Within GFN1-xTB (tight binding), CuPt-ordered GaAlAs2 (at p = 1.5 GPa) is found to have a cell volume per atom of 22.3 Å³ per atom.
rhombohedral AlBN2 (space group R3m) (-0.5% [0001] uniaxial strain) was studied in PET-MAD-S 1.6+D3(BJ) (machine-learned potential), where its cell volume per atom equals 8.1 Å³ per atom.
Within PET-OMat-S (machine-learned potential), orthorhombic Fe4Co5Pt (space group Cmmm) (+1% [001] uniaxial strain) is found to have a cell volume per atom of 12.0 Å³ per atom.
Within PBE, HfGeO4 (space group P-4m2) is found to have a cell volume per atom of 10.9 Å³ per atom. Measurements on HfGeO4 (I41/a) find a volume of 10.34 Å³/atom (diffraction).